CdSe (space group Fm-3m), -1% biaxial strain in the (001) plane
functional: r2SCAN+D3(BJ)
density of states within about 0.2 eV of the Fermi level: 0.156 states/eV per atom
mean Fermi velocity: 3.210 10⁵ m/s
energy relative to the unstrained cell: 2.381 meV/atom
mean in-plane stress, positive in tension: -1.502 GPa

trigonal AlPGeS (space group P3m1, No. 156)
functional: r2SCAN+D3(BJ)
formation energy: -0.56 eV per atom

orthorhombic WMoO4 (space group Cmmm, No. 65), -0.75% uniaxial strain along [001]
functional: DFT-r2SCAN
density of states within about 0.2 eV of the Fermi level: 0.283 states/eV per atom
Drude plasma energy (mean over directions): 4.105 eV
resistivity times mean free path, ρλ (mean over directions): 16.14 10⁻¹⁶ Ω m²
energy relative to the unstrained cell: 0.736 meV/atom
uniaxial stress, positive in tension: -3.188 GPa

tetragonal HfZrIn (space group P4/nmm, No. 129), -3.6% biaxial strain in the (110) plane, other dimensions held
functional: DFT-r2SCAN
lowest optical phonon at the zone centre (negative if imaginary): 75.65 cm⁻¹

monoclinic Y2TaNbO8 (space group C2, No. 5)
functional: DFT-PBEsol
formation energy: -3.33 eV per atom

rhombohedral Sc2In2Ga3N7 (space group R3m, No. 160)
functional: DFT-r2SCAN
theoretical smallest direct gap: 1.484 eV

triclinic LaY5Sc2O12 (space group P1, No. 1)
functional: SG4
electron effective mass: 0.59 electron masses

cubic CaPdF6 (space group Fm-3m, No. 225), +1% biaxial strain in the (111) plane
functional: DFT (LDA)
volume: 16.9 Å³ per atom
lab value: unstrained CaPdF6 (R-3): volume = 14.18 Å³/atom (diffraction)

hexagonal BaSnTeO6 (space group P-6c2, No. 188)
functional: DFT (LDA)
mean electronic relative permittivity: 3.443
long-wavelength refractive index (mean over directions): 1.855
birefringence (extraordinary less ordinary index): -0.129

tetragonal Ni2PtPd (space group P4/mmm, No. 123)
functional: EAM (force field)
elastic constant C44: 88.72 GPa
Poisson's ratio (Hill average): 0.373
longitudinal speed of sound in a polycrystal: 4.463 km/s
transverse speed of sound in a polycrystal: 2.008 km/s
elastic Debye temperature: 288.5 K

trigonal BaCaCu2Zn2 (space group P-3m1, No. 164)
functional: PET-MAD-S 1.6 (machine-learned potential)
elastic constant C44: 17.54 GPa
Poisson's ratio (Hill average): 0.364
longitudinal speed of sound in a polycrystal: 3.492 km/s
transverse speed of sound in a polycrystal: 1.617 km/s
elastic Debye temperature: 190.1 K

zircon-type LuPO4 (space group I41/amd), at 16 GPa
functional: DFT-PBEsol
remark: without LO-TO splitting
highest zone-center phonon: 1131 cm⁻¹
lab value: LuPO4 (I41/amd) at ambient pressure: highest zone-centre phonon = 1067 cm⁻¹ (295 K, micro-Raman)